Crystal  Symmetry  System  Method  Result  experiment
Cl2 H1 Ti1  C2/m  -  r²SCAN+U  magnetic moment 0.00 μB per atom  -
Ba1 F1 Na1 S1  P4/nmm  -  r²SCAN  volume 22.6 Å³ per atom  -
Cs2 Sn2 Te3  I2_13  -  r²SCAN  magnetic moment 0.00 μB per atom  -
O6 Pb2 Sb1 Y1  C2/c  -  HSE  magnetic moment 0.00 μB per atom  -
Cu1 Na1 Se1  P4/nmm  -  HSE  theoretical least direct gap 1.23 eV  -
RbAuSe3  C2/c  -  r²SCAN+rVV10  formation energy -0.49 eV per atom  -
Hf4 Nb3 O18 Ta1  P1  -  HSE  theoretical band gap 3.95 eV  -
Cr1 Cu1 F6 Rb1  C2  -  r²SCAN  largest atomic moment 2.36 μB; magnetisation 0.00 T; lead of parallel spins over the best other order -16 meV per magnetic atom  -
AuCd-type MoIr  -  -  GGA-PBE  bulk modulus 311 GPa  -
Ga1 Hf1 Pt1  P6_3/mmc  -  GGA-PBE  volume 17.2 Å³ per atom  -
Cs1 H1 Se1  P4/nmm  -  r²SCAN  volume 29.6 Å³ per atom  -
Na2ZnSiO4  Pc  -  the RPA on the volume (on PBEsol's orbitals)  volume by the RPA 12.63 Å³ per atom  volume 12.51 Å³/atom (diffraction)
Na1 O3 Rh1  Pnma  -  r²SCAN  formation energy -1.04 eV per atom  -
Ir1 Na2 O6 Ru1  P2_1/c  -  r²SCAN+rVV10  density 6.88 g/cm³; energy above competing phases 52 meV/atom; cohesive energy 4.65 eV/atom; states at Fermi level 0.33 per eV per atom  -
Cl15 Fe2 Se2  P-1  -  r²SCAN+rVV10  largest atomic moment 3.71 μB; magnetisation 0.02 T  -
Ca4 Co1 O5  R-3m  -  r²SCAN+U  density 3.87 g/cm³; energy above competing phases 34 meV/atom  -
GdTiNbO6  P21/c  -  r²SCAN+U  theoretical least direct gap 3.82 eV  -
Al1 Li1 N4 W2  P-3m1  -  GGA-PBE  volume 9.4 Å³ per atom  -
Be2 La2 O7 Ti1  P-42_1m  compare: mixture  RPBE  volume in RPBE 12.97 Å³ per atom; formation energy in RPBE -3.001 eV per atom  -
Ba3Mn2Fe2O8  P1  -  r²SCAN  density 5.08 g/cm³; cohesive energy 5.24 eV/atom  -
Fe2 H4 Sc1  I4_1/a  -  r²SCAN  largest atomic moment 2.52 μB; magnetisation 1.16 T; size of the spin polarisation at Fermi level 40 %; lead of parallel spins over the best other order 161 meV per magnetic atom  -
VWC2  P63/mmc  -  r²SCAN  largest atomic moment 0.80 μB; magnetisation 0.30 T; size of the spin polarisation at Fermi level 89 %; lead of parallel spins over the best other order 26.3 meV per magnetic atom  -
Nb1 Te1 Zr1  P4/nmm  -  r²SCAN+rVV10  magnetic moment 0.00 μB per atom  -
B4 Co1 Np1  P4/mmm  -  r²SCAN  volume 9.9 Å³ per atom  -
CeFe2B5C  Imm2  -  GGA-PBE  theoretical band gap 0.00 eV  -
tetragonal cupric chromite  I4_1/amd  transition: Curie  r²SCAN+U linear response  Curie-Weiss temperature by linear response -172 K  CuCr2O4 (spinel): Curie-Weiss temperature -600 K
Ca1 Mn1 O6 Sr1 Ti1  Pma2  -  r²SCAN+U  largest atomic moment 2.53 μB; magnetisation 0.00 T; lead of parallel spins over the best other order -24 meV per magnetic atom  -
wurtzite magnesium telluride  -  -  r²SCAN  bulk modulus 37 GPa  -
UTcRuGa  F-43m  -  GGA-PBE  density 12.48 g/cm³; energy above competing phases 28 meV/atom; cohesive energy 5.87 eV/atom; states at Fermi level 1.51 per eV per atom  -
caesium manganese bromide  P6_3/mmc  -  PBEsol+DMFT at 600 K, paramagnetic  largest instantaneous local moment along one axis by DMFT 4.86 μB; paramagnet's largest lasting local moment along one axis by DMFT 4.8 μB; gap of the paramagnet by DMFT 4.2 eV  -
Pb2CdF6  I4/mmm  -  PBE0  volume 16.0 Å³ per atom  -
Hg1 Te4 Tl2  Fddd  -  r²SCAN+rVV10  volume 34.6 Å³ per atom  -